DFT results

GFN1-xTB (tight binding) gives rock-salt indium(III) phosphide (remark: without LO-TO splitting) a highest Γ-point phonon frequency of 237 cm-1. Experimentally, InP (zincblende, F-43m) has a highest zone-centre phonon of 308.2 cm⁻¹ (4.2 K, quoted from earlier work).
GGA-PBE predicts that a nanosheet of molybdenum diselenide (MoSe₂) (-1.5% biaxial strain in its plane) (remark: without LO-TO splitting) has a highest Γ-point phonon frequency of 347 cm-1.
GGA-PBE gives InGa₃Sb₄ [R3m, No. 160] (at 8 GPa) (remark: without LO-TO splitting) a highest Γ-point phonon frequency of 243 cm-1.
GGA-PBEsol predicts that Si₂CGe [I-42d, No. 122] (-1% biaxial strain in the (001) plane) (remark: without LO-TO splitting) has a highest Γ-point phonon frequency of 714 cm-1.
PET-OMat-S (machine-learned potential) predicts that Li₃CaMnAs₃ [R-3, No. 148] (remark: without LO-TO splitting) has a highest Γ-point phonon frequency of 365 cm-1.
vdW-DF-cx gives fluorite MgF2 [Fm-3m] (-3% uniaxial strain along [110], other dimensions held) (remark: without LO-TO splitting) a highest Γ-point phonon frequency of 428 cm-1. Experimentally, unstrained MgF2 (P42/mnm) has a highest zone-centre phonon of 515 cm⁻¹ (polarized Raman scattering at room temperature).
r2SCAN meta-GGA gives KTlI₂ [P-3m1, No. 164] (remark: without LO-TO splitting) a highest Γ-point phonon frequency of 116 cm-1.
GGA-PBE predicts that PbFe2SnO6 [R3] (remark: without LO-TO splitting) has a highest Γ-point phonon frequency of 586 cm-1.